{"formula": "triclinic CsBiMoSe5", "sg": "P1, #1", "xc": "r²SCAN", "calculated smallest direct band-gap energy E_g,dir [eV]": 0.58}
{"formula": "orthorhombic Sr3Fe2B4C4AsP", "sg": "Aea2, #41", "xc": "r²SCAN", "bulk modulus K [GPa]": 105}
{"formula": "Sc3N", "sg": "C2/m", "xc": "r²SCAN", "calculated E_gap [eV]": 0.00}
{"formula": "orthorhombic RuIr2O7", "sg": "Immm, #71", "xc": "r2SCAN+rVV10", "V/N [Å^3/atom]": 11.4}
{"formula": "HfZr2O6", "sg": "Pbca", "xc": "r²SCAN", "formation energy [eV per atom]": -3.75}
{"formula": "2H-WSe2", "sg": "P6_3/mmc, #194", "xc": "r2SCAN+rVV10", "V/N [Å^3/atom]": 20.7, "experiment": "volume 20.26 Å³/atom (diffraction)"}
{"formula": "tetragonal CoSbF6", "sg": "P4/mmm, #123", "xc": "r2SCAN+U+rVV10", "maximum atomic magnetic moment μ_max [μ_B]": 2.89, "spontaneous magnetization [T]": 0.00, "magnitude of the spin polarization at the Fermi level [%]": 0.00, "energy of the lowest non-ferromagnetic order relative to the ferromagnetic state [meV per magnetic atom]": -32}
{"formula": "orthorhombic Cr6C", "sg": "Pmmm, #47", "xc": "r²SCAN", "net spin moment [μB/atom]": 0.00}